Task: estimate the Boltzmann equation in PBEsol result for BaAgSeF [P4/nmm, #129] (temperature: 300).
Answer: mean lattice thermal conductivity at 300 K by the Boltzmann equation in PBEsol 1.18 W/(m K), lattice thermal conductivity in its worst direction at 300 K by the Boltzmann equation in PBEsol 0.79 W/(m K), ratio of the best direction's lattice thermal conductivity to the worst's at 300 K by the Boltzmann equation in PBEsol 1.72, mean width of the phonons, as a share of their frequency, at 300 K by the Boltzmann equation in PBEsol 7.65 % and share of the lattice thermal conductivity that is tunnelling between modes at 300 K by the Boltzmann equation in PBEsol 10.03 %

Q: What does Boltzmann equation in PBEsol give for Bi3GaS6 [Cmc21, #36] (temperature: 300)?
A: The mean lattice thermal conductivity at 300 K by the Boltzmann equation in PBEsol is 0.86 W/(m K), the lattice thermal conductivity in its worst direction at 300 K by the Boltzmann equation in PBEsol is 0.67 W/(m K), the ratio of the best direction's lattice thermal conductivity to the worst's at 300 K by the Boltzmann equation in PBEsol is 1.54, the mean width of the phonons, as a share of their frequency, at 300 K by the Boltzmann equation in PBEsol is 4.46 % and the share of the lattice thermal conductivity that is tunnelling between modes at 300 K by the Boltzmann equation in PBEsol is 27.13 %.

Task: estimate the Boltzmann equation in PBEsol result for MgZn3Se4 [I-42m, #121] (temperature: 300).
Answer: mean lattice thermal conductivity at 300 K by the Boltzmann equation in PBEsol 11.50 W/(m K), lattice thermal conductivity in its worst direction at 300 K by the Boltzmann equation in PBEsol 11.50 W/(m K), ratio of the best direction's lattice thermal conductivity to the worst's at 300 K by the Boltzmann equation in PBEsol 1.00, mean width of the phonons, as a share of their frequency, at 300 K by the Boltzmann equation in PBEsol 1.13 % and share of the lattice thermal conductivity that is tunnelling between modes at 300 K by the Boltzmann equation in PBEsol 1.19 %

Q: What does Boltzmann equation in PBEsol give for LaY3S6 [P21/m] (temperature: 300)?
A: The mean lattice thermal conductivity at 300 K by the Boltzmann equation in PBEsol is 3.66 W/(m K), the lattice thermal conductivity in its worst direction at 300 K by the Boltzmann equation in PBEsol is 2.67 W/(m K), the ratio of the best direction's lattice thermal conductivity to the worst's at 300 K by the Boltzmann equation in PBEsol is 1.81, the mean width of the phonons, as a share of their frequency, at 300 K by the Boltzmann equation in PBEsol is 1.49 % and the share of the lattice thermal conductivity that is tunnelling between modes at 300 K by the Boltzmann equation in PBEsol is 6.08 %.

Task: estimate the Boltzmann equation in PBEsol result for Zn5SeS4 [I-4, #82] (temperature: 300).
Answer: mean lattice thermal conductivity at 300 K by the Boltzmann equation in PBEsol 23.73 W/(m K), lattice thermal conductivity in its worst direction at 300 K by the Boltzmann equation in PBEsol 22.76 W/(m K), ratio of the best direction's lattice thermal conductivity to the worst's at 300 K by the Boltzmann equation in PBEsol 1.06, mean width of the phonons, as a share of their frequency, at 300 K by the Boltzmann equation in PBEsol 1.39 % and share of the lattice thermal conductivity that is tunnelling between modes at 300 K by the Boltzmann equation in PBEsol 0.68 %

Q: What does Boltzmann equation in PBEsol give for AgZn2InTe4 [I-42m, #121] (temperature: 300)?
A: The mean lattice thermal conductivity at 300 K by the Boltzmann equation in PBEsol is 4.38 W/(m K), the lattice thermal conductivity in its worst direction at 300 K by the Boltzmann equation in PBEsol is 4.20 W/(m K), the ratio of the best direction's lattice thermal conductivity to the worst's at 300 K by the Boltzmann equation in PBEsol is 1.07, the mean width of the phonons, as a share of their frequency, at 300 K by the Boltzmann equation in PBEsol is 1.79 % and the share of the lattice thermal conductivity that is tunnelling between modes at 300 K by the Boltzmann equation in PBEsol is 1.92 %.

Task: estimate the Boltzmann equation in PBEsol result for zincblende beryllium telluride (temperature: 300).
Answer: mean lattice thermal conductivity at 300 K by the Boltzmann equation in PBEsol 84.52 W/(m K), lattice thermal conductivity in its worst direction at 300 K by the Boltzmann equation in PBEsol 84.52 W/(m K), ratio of the best direction's lattice thermal conductivity to the worst's at 300 K by the Boltzmann equation in PBEsol 1.00, mean width of the phonons, as a share of their frequency, at 300 K by the Boltzmann equation in PBEsol 0.16 % and share of the lattice thermal conductivity that is tunnelling between modes at 300 K by the Boltzmann equation in PBEsol 0.25 %

Task: estimate the Boltzmann equation in PBEsol result for MgPdTe [F-43m, #216] (temperature: 300) (remark: without scattering by electrons; metallic, and in good metals electrons carry most of the heat; the lattice part leaves out scattering by electrons, so may be too high).
Answer: mean lattice thermal conductivity at 300 K by the Boltzmann equation in PBEsol 5.91 W/(m K), lattice thermal conductivity in its worst direction at 300 K by the Boltzmann equation in PBEsol 5.91 W/(m K) and ratio of the best direction's lattice thermal conductivity to the worst's at 300 K by the Boltzmann equation in PBEsol 1.00

Task: estimate the Boltzmann equation in PBEsol result for yttrium platinum antimonide [F-43m, #216] (temperature: 300).
Answer: mean lattice thermal conductivity at 300 K by the Boltzmann equation in PBEsol 5.38 W/(m K), lattice thermal conductivity in its worst direction at 300 K by the Boltzmann equation in PBEsol 5.38 W/(m K), ratio of the best direction's lattice thermal conductivity to the worst's at 300 K by the Boltzmann equation in PBEsol 1.00, mean width of the phonons, as a share of their frequency, at 300 K by the Boltzmann equation in PBEsol 0.99 % and share of the lattice thermal conductivity that is tunnelling between modes at 300 K by the Boltzmann equation in PBEsol 0.88 %

In experiments on LiH (Fm-3m), the thermal conductivity is 6.91 W/(m K) (polycrystal, 323 K, pressed sample, 95% pure, in hydrogen, axial heat flux).
Task: estimate the Boltzmann equation in PBEsol result for rocksalt lithium hydride (temperature: 300).
Answer: mean lattice thermal conductivity at 300 K by the Boltzmann equation in PBEsol 25.96 W/(m K), lattice thermal conductivity in its worst direction at 300 K by the Boltzmann equation in PBEsol 25.96 W/(m K), ratio of the best direction's lattice thermal conductivity to the worst's at 300 K by the Boltzmann equation in PBEsol 1.00, mean width of the phonons, as a share of their frequency, at 300 K by the Boltzmann equation in PBEsol 2.23 % and share of the lattice thermal conductivity that is tunnelling between modes at 300 K by the Boltzmann equation in PBEsol 0.79 %

As measured, CuGaTe2 (I-42d) has a thermal conductivity of 6.7 W/(m K) (300 K, less the electrons' part, lattice part).
Task: estimate the Boltzmann equation in PBEsol result for chalcopyrite copper gallium telluride (temperature: 300).
Answer: mean lattice thermal conductivity at 300 K by the Boltzmann equation in PBEsol 12.93 W/(m K), lattice thermal conductivity in its worst direction at 300 K by the Boltzmann equation in PBEsol 12.90 W/(m K), ratio of the best direction's lattice thermal conductivity to the worst's at 300 K by the Boltzmann equation in PBEsol 1.00, mean width of the phonons, as a share of their frequency, at 300 K by the Boltzmann equation in PBEsol 1.00 % and share of the lattice thermal conductivity that is tunnelling between modes at 300 K by the Boltzmann equation in PBEsol 1.00 %

Task: estimate the Boltzmann equation in PBEsol result for TiGeO4 [Cmmm] (temperature: 300, grain: 20).
Answer: mean lattice thermal conductivity at 300 K by the Boltzmann equation in PBEsol 16.72 W/(m K), lattice thermal conductivity in its worst direction at 300 K by the Boltzmann equation in PBEsol 10.82 W/(m K), ratio of the best direction's lattice thermal conductivity to the worst's at 300 K by the Boltzmann equation in PBEsol 2.28, mean width of the phonons, as a share of their frequency, at 300 K by the Boltzmann equation in PBEsol 2.64 %, share of the lattice thermal conductivity that is tunnelling between modes at 300 K by the Boltzmann equation in PBEsol 3.04 % and mean lattice thermal conductivity in grains of 20 nm at 300 K by the Boltzmann equation in PBEsol 7.96 W/(m K)

Measurements on CuGaS2 (I-42d) find a thermal conductivity of 9.3 W/(m K) (295 K).
Q: What does Boltzmann equation in PBEsol give for chalcopyrite copper gallium sulfide [I-42d, #122] (temperature: 300)?
A: The mean lattice thermal conductivity at 300 K by the Boltzmann equation in PBEsol is 14.81 W/(m K), the lattice thermal conductivity in its worst direction at 300 K by the Boltzmann equation in PBEsol is 14.45 W/(m K), the ratio of the best direction's lattice thermal conductivity to the worst's at 300 K by the Boltzmann equation in PBEsol is 1.07, the mean width of the phonons, as a share of their frequency, at 300 K by the Boltzmann equation in PBEsol is 1.88 % and the share of the lattice thermal conductivity that is tunnelling between modes at 300 K by the Boltzmann equation in PBEsol is 1.14 %.

Task: estimate the Boltzmann equation in PBEsol result for HgZn2Te3 [Cc, #9] (temperature: 300, grain: 20).
Answer: mean lattice thermal conductivity at 300 K by the Boltzmann equation in PBEsol 2.24 W/(m K), lattice thermal conductivity in its worst direction at 300 K by the Boltzmann equation in PBEsol 1.98 W/(m K), ratio of the best direction's lattice thermal conductivity to the worst's at 300 K by the Boltzmann equation in PBEsol 1.22, mean width of the phonons, as a share of their frequency, at 300 K by the Boltzmann equation in PBEsol 2.08 %, share of the lattice thermal conductivity that is tunnelling between modes at 300 K by the Boltzmann equation in PBEsol 4.24 % and mean lattice thermal conductivity in grains of 20 nm at 300 K by the Boltzmann equation in PBEsol 0.699 W/(m K)

Task: estimate the Boltzmann equation in PBEsol result for Mo3Se3Br [R-3, #148] (temperature: 300) (remark: without scattering by electrons; metallic, and in good metals electrons carry most of the heat; the lattice part leaves out scattering by electrons, so may be too high).
Answer: mean lattice thermal conductivity at 300 K by the Boltzmann equation in PBEsol 5.24 W/(m K), lattice thermal conductivity in its worst direction at 300 K by the Boltzmann equation in PBEsol 5.12 W/(m K) and ratio of the best direction's lattice thermal conductivity to the worst's at 300 K by the Boltzmann equation in PBEsol 1.07

Task: estimate the Boltzmann equation in PBEsol result for Cd3MnTe4 [I-42m, #121] (temperature: 300) (remark: without scattering by spins).
Answer: mean lattice thermal conductivity at 300 K by the Boltzmann equation in PBEsol 4.30 W/(m K), lattice thermal conductivity in its worst direction at 300 K by the Boltzmann equation in PBEsol 4.15 W/(m K) and ratio of the best direction's lattice thermal conductivity to the worst's at 300 K by the Boltzmann equation in PBEsol 1.06